Simulation summary

Within PBEsol, FeB (Pnma) (ε_[100] = -4.5%, uniaxial) (remark: doubtful) is found to have a stress along the uniaxial loading direction (positive for tension) of -5.031 GPa. TaNF (Cmmm) was studied in PBEsol, where its density equals 9.419 g/cc, its average nearest-neighbor distance equals 2.038 angstrom, its a-axis lattice constant equals 6.748 angstrom, its cell parameter along the b axis equals 7.579 angstrom, its c-axis length equals 2.950 angstrom and its mean bond length between the Ta site and its 6 nearest neighbours equals 2.102 angstrom. Ru3WO8 (R-3) (under biaxial strain of +2.4% in the (0001) plane, other dimensions fixed) was studied in PBE, where its D(E) averaged from about 0.4 eV below to about 0.4 eV above E_F equals 0.685 states/eV per atom. InF3 (Pm-3m) (-2.4% biaxial strain parallel to (001)) was studied in r²SCAN, where its average volume per atom equals 17 Å^3/atom. As measured, unstrained InF3 (R-3c) has a volume of 15.19 Å³/atom (diffraction). cubic perovskite CsSnBr3 (ε_[110] = +2%, uniaxial) was studied in PET-OMat-S (machine-learned potential), where its lowest optical-branch frequency at the BZ center (negative for an imaginary mode) equals -27.34 cm⁻¹. Within PBEsol, Mn6PtNi5 (P2/m) (remark: doubtful: it includes the strain energy of another functional's geometry) is found to have an enthalpy of formation of -0.1 eV per atom. Ta2O5 (I4/mmm) (7.5 GPa) was studied in PBEsol, where its a-axis lattice constant equals 5.221 angstrom, its c-axis length equals 9.248 angstrom, its density equals 5.822 g/cc, its average nearest-neighbor distance equals 1.880 angstrom, its minimum first-shell distance around O equals 1.849 angstrom and its maximum distance from O to its first-shell neighbors equals 1.903 angstrom. Measurements on Ta2O5 (α (tetragonal)) at ambient pressure find a density of 8.37 g/cm³ (296 K). In3GaAl2N6 (Cm) (-2.4% biaxial strain parallel to (001)) was studied in r²SCAN, where its hole effective mass (harmonic mean over directions) equals 0.470 m₀. Within PBEsol, InLi3O2 (Cmme) is found to have an average volume per atom of 14 Å^3/atom. AlTiCN (P4/mmm) was studied in PET-OMat-S (machine-learned potential), where its lowest optical-branch frequency at the BZ center (negative for an imaginary mode) equals 178.3 cm⁻¹. Within r²SCAN, Sn2Pb2CGe3 (R3m) is found to have an average volume per atom of 27 Å^3/atom. Within rigid-ion Morse (force field), argutite (GeO2) (initial symmetry Pnnm) (remark: doubtful: it includes the strain energy of another functional's geometry) is found to have an energy difference ΔE vs. the rutile-type polymorph of -0.01 meV atom⁻¹. Within LDA, ScAlN2 (C2/m) (-1.6% biaxial strain parallel to (010)) is found to have an average volume per atom of 9 Å^3/atom. InAlN2 (I-42d) was studied in LDA (remark: doubtful: it includes the strain energy of another functional's geometry), where its total energy with respect to the P3m1 structure equals -97.54 meV atom⁻¹. Within PBE0@PBE, Mg3CdF8 (Cmmm) (+4.5% uniaxial strain along [100]) is found to have a computed minimum direct band gap of 8.041 eV. CdZnW2O8 (P2) (+0.8% biaxial strain parallel to (100)) was studied in PBEsol+U (remark: doubtful), where its electron effective mass m* equals 1.90 m₀. PbTiCl6 (Pmma) was studied in LDA, where its computed VBM–CBM gap equals 0.0 eV. beta-Si3N4 (P6_3/m) (+1.5% biaxial strain parallel to (0001)) was studied in mBJ, where its computed VBM–CBM gap equals 5.7 eV. Experimentally, unstrained Si3N4 (amorphous) has a band gap of 5.0 eV (approximate value). Within PBE+D3(BJ), Hf3S4Se2 (P-3m1) ([0001]–[1-100] shear strain: +1.5%) is found to have a ΔE vs. the undeformed cell of 0.212 meV atom⁻¹ and a shear component of the stress tensor of 0.208 GPa. Within r²SCAN, dyscrasite (Ag3Sb) (Pmm2) (ε_[001] = +1%, uniaxial) is found to have a maximum distance from Ag to its first-shell neighbors of 3.262 angstrom and an average transverse strain of -0.426 %. NbRu (P4/mmm) was studied in MACE-MPA-0 (machine-learned potential), where its average volume per atom equals 16 Å^3/atom. In experiments on it, the volume is 15.21 Å³/atom (diffraction). LiRhAl2 (Fm-3m) was studied in PBEsol, where its D(E) averaged from about 0.2 eV below to about 0.2 eV above E_F equals 0.370 states/eV per atom, its mean carrier speed at the Fermi energy equals 8.186 10⁵ m/s, its Hill-averaged shear modulus G_H equals 64.60 GPa, its aggregate Young's modulus Y (VRH) equals 166.1 GPa, its C11 equals 170.8 GPa and its C12 equals 108.0 GPa. tetragonal ZrO2 was studied in WC, where its computed VBM–CBM gap equals 4.0 eV. Experimentally, ZrO2 (P42/nmc) has a band gap of 5.8 eV (tetragonal). Within GFN1-xTB (tight binding), Mo3WS8 (Imm2) (-2% biaxial strain in the (010) plane) (remark: doubtful: it relaxed to a cell whose proportions differ from the given one's by over 8%) is found to have a ΔE vs. the undeformed cell of 9.046 meV atom⁻¹ and an average in-plane stress (σ_xx + σ_yy)/2 (tensile > 0) of -4.267 GPa. 4H-SiC (3 GPa) was studied in PBEsol, where its average volume per atom equals 10 Å^3/atom. Measurements on SiC (R3m) at ambient pressure find a volume of 10.33 Å³/atom (diffraction). rocksalt MoN was studied in PBE+SOC, where its enthalpy of formation equals 0.0 eV per atom. As measured, MoN (phase not stated) has a formation enthalpy of -70 kJ/mol. PbSi7C8 (P3m1) was studied in PBE (remark: doubtful: it includes the strain energy of another functional's geometry), where its enthalpy of formation equals 0.1 eV per atom. Within LDA, In3GaSe4 (P3m1) (remark: doubtful: it includes the strain energy of another functional's geometry) is found to have an enthalpy of formation of -0.5 eV per atom. w-BN (P6_3mc) was studied in optB88-vdW, where its average volume per atom equals 6 Å^3/atom. Measurements on BN (F-43m) find a volume of 5.91 Å³/atom (diffraction). ScPbPCl2 (P-6m2) was studied in HSEsol, where its computed VBM–CBM gap equals 1.6 eV. Within optB86b-vdW, L12 Ni3Pt is found to have a B_0 of 219 GPa. LaGaAs (I-4m2) (-1% biaxial strain parallel to (100)) was studied in PBE+D3(BJ), where its average volume per atom equals 23 Å^3/atom.